Calculated properties

According to a Pourbaix diagram (r²SCAN, with tabulated energies of ions and oxides), Mg2RhCu3 (R-3m) (pH: 7) has a Pourbaix decomposition energy at pH 7 and −0.5 V of 0.930 eV per atom, a fraction of non-O, non-H atoms dissolved or released as gas at pH 7 and −0.5 V of 33 % and a Pilling–Bedworth ratio for the O-containing solids formed at pH 7 and −0.5 V of 0.00.